- B1 lead monosulfide, neutral S vacancy defect (Vac$_{\mathrm{S}}$), 32-atom supercell, Pb-rich conditions: DFT-LDA (remark: doubtful: it includes the strain energy of another functional's geometry) formation enthalpy 1.3 eV
- TiHfS$_{2}$Se$_{2}$ (#6): PBE+D3(BJ) (remark: doubtful) density of electronic states g(E) within roughly 0.2 eV on either side of the Fermi level 0.126 states/eV per atom
- La$_{4}$O$_{4}$SSe (#10): HSE06@PBE calculated bandgap 4.0 eV
- SnSi2CGe2 (P3m1), (11-20) surface, 3.8 Å film: PET-MAD-S 1.6 (machine-learned potential) surface energy γ 1.0 J m-2
- Ru2PAs (Pmn21), (100) surface, 9.6 Å film: DFT (PBEsol) mean nearest-neighbour distance 2.325 Å, z$_{max}$ − z$_{min}$ of the slab's atomic positions 8.377 Å, shortest interatomic contact 2.207 Å
- Pt2SSeTe2 (Pm), As at the S position, 25% As: DFT (PBE) density of electronic states g(E) within roughly 0.4 eV on either side of the Fermi level 0.288 states/eV per atom
- CoWP (Pnma), (010) surface, 5.6 Å film: DFT (PBEsol) WF 5.0 eV
- Zr$_{2}$Hf$_{2}$CN$_{3}$ (#65): r2SCAN meta-GGA density of electronic states g(E) within roughly 0.4 eV on either side of the Fermi level 0.266 states/eV per atom, ΔE$_{mix}$ vs. Cmmm Hf$_{4}$CN$_{3}$ and Cmmm Zr$_{4}$CN$_{3}$ -5.414 meV per atom
- anhydrite (CaSO4) (Cmcm): r2SCAN meta-GGA volume per atom 13 Å³/atom [experiment: volume 12.63 Å³/atom (diffraction)]
- Ga$_{2}$InSb$_{3}$ (#119): DFT (PBEsol) frequency of the lowest Γ-point optical mode (negative values denote imaginary frequencies) 41.11 1/cm
- copper indium selenide (CuInSe$_{2}$) (#31): DFT (PBE) unit cell dimension a 4.192 Å, b-axis lattice constant 8.368 Å, unit cell dimension c 5.843 Å, density ρ 5.449 g/cm³, mean nearest-neighbour distance 2.489 Å, shortest interatomic contact 2.428 Å [experiment: CuInSe2 (chalcopyrite, I-42d): density 5.77 g/cm³]
- TiHfSnSr$_{3}$O$_{9}$ (#38): r2SCAN meta-GGA (remark: doubtful: it includes the strain energy of another functional's geometry) formation energy -3.2 eV atom⁻¹
- zinc blende ZnS (110), thickness t = 5.7 Å: DFT (PBEsol) EA 3.7 eV [experiment: electron affinity 3.8 eV ((110) face, photoemission ionisation energy minus band gap)]
- Nb$_{2}$TiCN$_{2}$ (110) (#107), thickness t = 4.4 Å: rev-vdW-DF2 WF 3.6 eV
- trigonal Se (P3121), neutral Se vacancy, 27-atom cell, from the pure elements: PBE+D3(BJ) (remark: doubtful: it includes the strain energy of another functional's geometry) formation enthalpy 1.4 eV
- Sc$_{3}$YSi$_{6}$N$_{8}$O$_{6}$ (#8): DFT (PBEsol) density ρ 3.747 g/cm³, mean nearest-neighbour distance 1.760 Å, unit cell dimension a 10.62 Å, b-axis lattice constant 10.52 Å, unit cell dimension c 4.765 Å, β angle of the conventional unit cell 91.07 degrees